Simulation summary

r2SCAN gives Zr2Au3 (Cmcm) (no spin) a mean atomic volume of 19.3 Å³/atom. r2SCAN predicts that Pd₂HfO₆ (#31) has a mean atomic volume of 11.6 Å³/atom. r2SCAN predicts that AgAlTi2O6 (C2/m) has a mean atomic volume of 12.5 Å³/atom. r2SCAN gives Ag₃NiPd₆Se₈ (#1) a mean atomic volume of 18.9 Å³/atom. r2SCAN gives rock-salt ScSb (Fm-3m) a mean atomic volume of 25.4 Å³/atom. Experiment gives it a volume of 25.14 Å³/atom (diffraction). r2SCAN gives Mo₂SiO₆ (#4) a mean atomic volume of 11.5 Å³/atom. r²SCANh predicts that MnRuO4 (I41md) has a mean atomic volume of 9.8 Å³/atom. r2SCAN gives Y₈Si (#123) a mean atomic volume of 33.4 Å³/atom. r2SCAN predicts that ZrRu₂O₅ (#14) has a mean atomic volume of 11.0 Å³/atom. r2SCAN predicts that LaPd₆Si₃ (#62) has a mean atomic volume of 16.8 Å³/atom. r²SCAN+rVV10 gives CoGeMoSe₆ (#14) a mean atomic volume of 23.4 Å³/atom. r²SCAN+rVV10 gives CuAl₂SbO₆ (#1) a mean atomic volume of 10.1 Å³/atom. r²SCAN+rVV10 predicts that Cu₃HgS₈ (#12) has a mean atomic volume of 17.5 Å³/atom. r²SCAN+rVV10 predicts that SrPtAs₂O₅ (#62) has a mean atomic volume of 15.0 Å³/atom. r²SCAN+rVV10 predicts that PrTm₄OsTe₄ (#8) has a mean atomic volume of 28.8 Å³/atom. r²SCAN+rVV10 gives ScNiZn3Bi4 (Pm) a mean atomic volume of 23.3 Å³/atom. r²SCAN+rVV10 gives LiMg₃Sb₃ (#11) a mean atomic volume of 26.4 Å³/atom. r2SCAN gives Na4WSe4S (P-1) (no spin) a mean atomic volume of 27.7 Å³/atom. r²SCAN+rVV10 predicts that Ca₂PbSnTeSe₃ (#8) has a mean atomic volume of 28.9 Å³/atom. HSE06 predicts that Cu₃ZnBeO₅ (#105) has a mean atomic volume of 10.2 Å³/atom. r²SCAN+rVV10 predicts that Pd₅As₃ (#11) has a mean atomic volume of 16.2 Å³/atom. r2SCAN gives LaVAl2 (R-3m) (no spin) a mean atomic volume of 20.2 Å³/atom. optB86b-vdW gives Zn₂PdBr₆ (#12) a mean atomic volume of 29.8 Å³/atom. r2SCAN gives RuO(OH) (#31) a mean atomic volume of 8.4 Å³/atom.